DFT results

Crystal & Symmetry & System & Method & Average volume per atom [A^3/atom] & measured \\
\hline
Ni₂AuSn & P4₂/mmc & - & r2SCAN & 14.5 & - \\
27R-SiC & R3m & - & non-SCC DFTB (tight binding) & 10.5 & volume = 10.34 Å³/atom (27-layer polytype, diffraction) \\
Ag₂CuSn & Pm & - & r2SCAN & 17.3 & - \\
ZrW₃Si₄ & Pmm2 & +1% uniaxial strain along [010] & PET-OMAD-S (machine-learned potential) & 15.4 & - \\